When IrCo (space group C2/m, no. 12) is calculated with MACE-MPA-0 (machine-learned potential), the frequency of the lowest Γ-point optical mode (negative values denote imaginary frequencies) is 100.8 cm^-1.
We ran MACE-MPA-0 (machine-learned potential) on Al4MgZnS8 (space group F-43m, no. 216) and found that its atomic volume is 18.7 Å³/atom.
We ran PET-OMAD-S (machine-learned potential) on GeSi2N4 (space group Cc) and found that its atomic volume is 10.2 Å³/atom.
When Hf3SiO4 (space group Imm2, no. 44) is calculated with PET-OMat-S (machine-learned potential) (remark: without LO-TO splitting), the highest optical phonon frequency at Γ is 464 cm^-1.
We ran HSE06@PBE on BPO4 (space group P1, no. 1) (biaxial ε∥ = -1%, (001) plane) and found that its calculated Eg is 7.69 eV.
When Ta3W2Ru5 (space group P4/mmm, no. 123) is calculated with MACE-MPA-0 (machine-learned potential), the frequency of the lowest Γ-point optical mode (negative values denote imaginary frequencies) is 31.73 cm^-1.
When Ga3PSb2 (space group Imm2) (-3.6% biaxial strain in the (010) plane) is calculated with r²SCAN+rVV10, the atomic volume is 24.2 Å³/atom.
When CrSi2 (space group Fm-3m, no. 225) is calculated with DFT-PBEsol, the frequency of the lowest Γ-point optical mode (negative values denote imaginary frequencies) is 251.9 cm^-1.
We ran LAK on Sc2Al3B3N8 (space group Pm, no. 6) and found that its average electron effective mass is 1.71 m0.
We ran DFT-r2SCAN on W3MoO12 (space group I4mm) (remark: doubtful) and found that its orientationally averaged effective hole mass (harmonic average) is 1.611 m0.
We ran DFT-r2SCAN on AuAg4 (space group Ccce, no. 68) and found that its formation enthalpy is 0.16 eV per atom.
We ran r²SCAN+D3(BJ) on W2Mo2Se3Te5 (space group Pm, no. 6) (biaxial ε∥ = +1.5%, (001) plane) and found that its near-Fermi-level density of states (DOS, window half-width ≈ 0.4 eV) is 0.267 states/eV per atom, its total energy per atom referenced to zero strain is 6.014 meV/atom and its half-trace of the in-plane stress tensor (compression negative) is 2.639 GPa.
We ran PBE+D3(BJ) on CdCl2 (space group R-3m, no. 166) and found that its calculated Eg is 3.43 eV. Experimentally, it has a band gap of 6.4 eV (single crystal, near-normal-incidence reflectance).
We ran PET-OMat-S (machine-learned potential) on ZrTaMo2Si4 (space group Pmm2, no. 25) and found that its formation enthalpy is -0.23 eV per atom.
When NaLaVO4 (space group I4mm, no. 107) is calculated with PET-OMat-S (machine-learned potential), the elastic stiffness coefficient c44 is 52.70 GPa.
When rocksalt KBr is calculated with PBE+D3, the calculated minimum direct band gap is 4.476 eV. Experimentally, it has a band gap of 7.6 eV.
We ran DFT-r2SCAN on GaN (biaxial ε∥ = -2%, (0001) plane) and found that its atomic volume is 11.0 Å³/atom. Experimentally, unstrained GaN (P63mc) has a volume of 11.52 Å³/atom (diffraction).
When TiO2(B) is calculated with SevenNet-0 (machine-learned potential), the atomic volume is 12.2 Å³/atom. Experimentally, TiO2 (P42/mnm) has a volume of 10.41 Å³/atom (diffraction).
When MoReS4 (space group P-6m2, no. 187) is calculated with DFT-PBE, the magnetic moment per atom is 0.08 μ_B/atom.
When MnFePtNi (space group Pmm2, no. 25) (biaxial ε∥ = -1%, (001) plane) is calculated with DFT-PBEsol, the near-Fermi-level density of states (DOS, window half-width ≈ 0.4 eV) is 0.986 states/eV per atom and the highest spin magnetic moment among all atomic sites is 3.404 Bohr magnetons.
We ran DFT-PBEsol on Ba2ZrHfO6 (space group P4/mmm, no. 123) and found that its atomic volume is 14.5 Å³/atom.
We ran DFT-PBEsol on ordered Cd0.5Hg0.5S (space group Cm, no. 8) (uniaxial strain ε = +0.5% along [100]) (remark: doubtful: the gap is so narrow that the bands may be inverted) and found that its average electron effective mass is 0.04 m0.
We ran DFT-r2SCAN on ZrSiO4 (space group Cmmm, no. 65) (at 6 GPa) and found that its orientationally averaged effective hole mass (harmonic average) is 1.658 m0.
We ran DFT-PBEsol on Zr5Sn3Se (space group P6_3/mcm, no. 193) ((0001) in-plane biaxial strain of +1.6%, no out-of-plane cell relaxation) and found that its near-Fermi-level density of states (DOS, window half-width ≈ 0.4 eV) is 0.492 states/eV per atom, its total energy per atom referenced to zero strain is 10.11 meV/atom and its half-trace of the in-plane stress tensor (compression negative) is 4.668 GPa.
When AlNbC2 (space group P6_3mc, no. 186) (in the GaNbC2 lattice) is calculated with PET-OMAD-S (machine-learned potential), the frequency of the lowest Γ-point optical mode (negative values denote imaginary frequencies) is 91.33 cm^-1.
We ran DFT-PBEsol on IrCo3 (space group Pm-3m, no. 221) and found that its atomic volume is 11.3 Å³/atom.
When CoNi2Cu (space group P3m1) is calculated with DFT (LDA), the magnetic moment per atom is 0.67 μ_B/atom.
When Na2Zn2SiSe (space group P4mm) is calculated with DFT-PBE, the calculated Eg is 0.29 eV.
We ran LAK on VMoN2 (space group P-6m2, no. 187) and found that its near-Fermi-level density of states (DOS, window half-width ≈ 0.2 eV) is 0.565 states/eV per atom.
When CoCuGeSi (space group Pmc21) is calculated with DFT-PBEsol, the unit cell dimension a is 3.409 Å, the cell length b is 5.731 Å, the cell parameter along the c axis is 5.292 Å, the density ρ is 7.171 g/cm^3, the ⟨dNN⟩ is 2.307 Å and the shortest Ge–neighbor distance in the first coordination shell is 2.334 Å.
We ran PET-MAD-S 1.6 (machine-learned potential) on VNbC2 (space group P4/mmm, no. 123) (in the TaNbC2 lattice) and found that its elastic stiffness coefficient c44 is 102.9 GPa, its ν_VRH is 0.268, its longitudinal sound velocity vl (polycrystalline) is 8.004 km/s, its aggregate shear-wave velocity VS is 4.504 km/s and its elastic Debye temperature θD is 666.7 K.
When CuAgCl2 (space group P4/mmm) is calculated with DFT-PBEsol, the density ρ is 5.527 g/cm^3, the ⟨dNN⟩ is 2.629 Å, the unit cell dimension a is 3.721 Å, the cell parameter along the c axis is 5.259 Å and the ⟨d⟩ from the Cu site to its 6 NNs is 2.630 Å.